Calculated properties

When Cd2 Hg1 Se3 [Cc] is calculated with HSE06, the mean distance from Cd to its 4 nearest neighbours is 2.661 Å. We ran PBEsol on Cs4 Ge1 S6 Si1 [Cm] and found that its volume is 32.8 Å³ per atom. When As1 Pt5 Y1 [P4/mmm] is calculated with PBEsol, the phonon-limited resistivity at 300 K is 20.1 μΩ cm. When Mo2 P4 Ta1 Ti1 [Amm2] is calculated with HSE06, the calculated band gap is 0.00 eV. We ran r²SCAN on PbSnO3 [C2/m] and found that its calculated band gap is 2.18 eV. In the lab, PbSnO3 (Fd-3m) shows a band gap of 2.8 eV (powder, UV-vis diffuse reflectance). When Al1 Co1 Mn2 [F-43m] (+1% uniaxial strain along [001]) is calculated with PBEsol+DMFT, the largest lasting moment of a d shell in the paramagnet is 3.153 μB and the largest instantaneous moment of a d shell is 3.411 μB. When Pt1 Rh1 W1 [I4mm] is calculated with PBEsol+DMFT, the calculated band gap is 0.00 eV. We ran r²SCAN on Au2 B1 La1 Zn2 [P4/mmm] (on the lattice of LaRh2Zn2B) and found that its density of states within about 0.2 eV of the Fermi level is 0.506 states/eV per atom, its Drude plasma energy (mean over directions) is 4.085 eV, its Drude plasma energy (in the basal plane) is 4.665 eV, its Drude plasma energy (along c) is 2.555 eV, its resistivity times mean free path, ρλ (mean over directions) is 15.92 10⁻¹⁶ Ω m² and its resistivity times mean free path, ρλ (in the basal plane) is 12.91 10⁻¹⁶ Ω m². When Al2 In1 N4 Y1 [I-4] is calculated with r²SCAN, the calculated band gap is 2.26 eV. We ran PBEsol on Mo2N [P63/mmc] and found that its density of states within about 0.2 eV of the Fermi level is 0.814 states/eV per atom. When Ag2 Ca1 S4 Sn1 [I-42m] is calculated with MS0, the calculated band gap is 1.33 eV. When Hg1 Mg1 Se2 [P-4m2] (+1.2% biaxial strain in the (001) plane) is calculated with PBEsol, the energy relative to the unstrained cell is 0.960 meV/atom and the mean in-plane stress, positive in tension is 0.476 GPa. We ran r²SCAN on Ca1 In2 Mg6 [P4/mmm] (remark: without LO-TO splitting) and found that its highest zone-center phonon is 254 cm⁻¹. We ran r²SCAN on Cd2 Hg2 Te5 Zn1 [Cm] and found that its density is 6.514 g/cm³, its mean distance to the nearest neighbour is 2.765 Å, its lattice constant a is 15.16 Å, its lattice constant b is 4.572 Å, its lattice constant c is 11.21 Å and its β of the conventional cell is 119.3 °. When BeZn3SeTeS2 [Pmm2] is calculated with HSE06 (remark: doubtful), the hole mass (harmonic mean over directions) is 0.460 m_e. We ran HSE06 on As1 In5 N2 P1 Sb1 [Cm] and found that its volume is 22.8 Å³ per atom. We ran PBEsol on Ca1 F1 O4 Ru1 [C2/m] and found that its lattice constant a is 9.465 Å, its lattice constant b is 7.510 Å, its lattice constant c is 7.012 Å, its density is 3.128 g/cm³, its mean distance to the nearest neighbour is 1.843 Å and its β of the conventional cell is 107.3 °. We ran PBEsol on As1 Rh1 Te1 [P2_13] (on the lattice of RhAsSe) (remark: doubtful) and found that its static dielectric constant is 28.6. We ran CHGNet 0.3.0 (machine-learned potential) on YGe3 [Cmcm] and found that its volume is 21.2 Å³ per atom. When TaAuCo [P63/mmc] is calculated with optB88-vdW, the volume is 15.3 Å³ per atom. When Bi2 O2 Te1 [I4/mmm] (-1.6% biaxial strain in the (001) plane) is calculated with HSE06, the volume is 19.7 Å³ per atom. When SrCuInSe3 [P21/m] is calculated with r²SCAN, the volume is 24.7 Å³ per atom. We ran LDA on Hf1 Pt1 Si1 [P-62m] and found that its energy relative to the Pnma structure is 60.06 meV/atom. When Ag2 Au1 Rb1 S2 [C2/m] is calculated with AM05, the calculated band gap is 1.91 eV. We ran PBEsol+DMFT on Mn6 S1 Se2 Te3 [Pm] (remark: not the ground state) and found that its largest lasting moment of a d shell in the paramagnet is 4.819 μB and its largest instantaneous moment of a d shell is 4.838 μB. When As1 Ca1 Ga1 O1 [P6_3mc] is calculated with MS-PBEl, the electron effective mass is 0.12 electron masses. When La2 Sb1 Se1 [C2/m] is calculated with HSE06, the calculated band gap is 0.00 eV. We ran r²SCAN on Cu2 I4 Zn1 [I-42m] (-1% uniaxial strain along [100]) (remark: without LO-TO splitting) and found that its highest zone-center phonon is 171 cm⁻¹. When Bi1 Nb1 O4 [I4_1/a] is calculated with HSE06, the lowest optical phonon at the zone centre (negative if imaginary) is 54.90 cm⁻¹. We ran MACE-MPA-0 (machine-learned potential) on Ni2Ag2SnSb [P4mm] and found that its lowest optical phonon at the zone centre (negative if imaginary) is 57.35 cm⁻¹. When SnPbGe2Si8 [P1] (+2.4% biaxial strain in the (010) plane) is calculated with PET-OMat-S (machine-learned potential), the energy relative to the unstrained cell is 11.11 meV/atom and the mean in-plane stress, positive in tension is 3.129 GPa. When Al1 In2 Ir3 [P4/mmm] (+3.6% biaxial strain in the (001) plane) is calculated with TM, the density of states within about 0.2 eV of the Fermi level is 0.338 states/eV per atom, the energy relative to the unstrained cell is 28.71 meV/atom and the mean in-plane stress, positive in tension is 6.847 GPa.